DFT results

Task: estimate the DFT (r2SCAN) result for Tl2ZrW3O12 [#166].
Answer: computed smallest same-k valence-to-conduction gap with SOC 2.97 eV

Task: estimate the r2SCAN+rVV10 result for LiTlI4 [#82].
Answer: computed smallest same-k valence-to-conduction gap with SOC 1.30 eV

Q: What does r2SCAN+rVV10 give for SrTeSe2 [Pm]?
A: The computed smallest same-k valence-to-conduction gap with SOC is 0.71 eV.

Task: estimate the r2SCAN+rVV10 result for K4Ba2SnP4 [#9].
Answer: computed smallest same-k valence-to-conduction gap with SOC 1.02 eV

Task: estimate the r2SCAN+rVV10 result for CH3I [#62].
Answer: computed smallest same-k valence-to-conduction gap with SOC 3.59 eV

Q: What does r2SCAN+rVV10 give for Na2USn2S6 [#12]?
A: The computed smallest same-k valence-to-conduction gap with SOC is 0.40 eV.

Task: estimate the r2SCAN+rVV10 result for TlHfSe2F [#11].
Answer: computed smallest same-k valence-to-conduction gap with SOC 1.38 eV

Q: What does r2SCAN+rVV10 give for HgO2 [#61]?
A: The computed smallest same-k valence-to-conduction gap with SOC is 0.92 eV.

Q: What does r2SCAN+rVV10 give for K2CdTe2 [Ibam]?
A: The computed smallest same-k valence-to-conduction gap with SOC is 2.17 eV.

Task: estimate the DFT (r2SCAN) result for AlTaO4 [#88].
Answer: computed smallest same-k valence-to-conduction gap with SOC 4.17 eV

Q: What does DFT (r2SCAN) give for CuSbS2 [#9]?
A: The computed smallest same-k valence-to-conduction gap with SOC is 1.03 eV.
In the lab, CuSbS2 (Pnma) shows a smallest direct gap of 1.45 eV (powder, diffuse reflectance).

Q: What does r2SCAN+rVV10 give for Rb2NaTlCl4 [#10]?
A: The computed smallest same-k valence-to-conduction gap with SOC is 4.01 eV.

Q: What does DFT (r2SCAN) give for Zn2InTaN4 [Pmn21]?
A: The computed smallest same-k valence-to-conduction gap with SOC is 2.31 eV.

Q: What does DFT (r2SCAN) give for BaYb(CN2)Cl2 [Cm]?
A: The computed smallest same-k valence-to-conduction gap with SOC is 0.38 eV.

Q: What does r2SCAN+rVV10 give for La2NI2F [#72]?
A: The computed smallest same-k valence-to-conduction gap with SOC is 2.87 eV.

Q: What does DFT (r2SCAN) give for K3IrF8 [#139]?
A: The computed smallest same-k valence-to-conduction gap with SOC is 2.95 eV.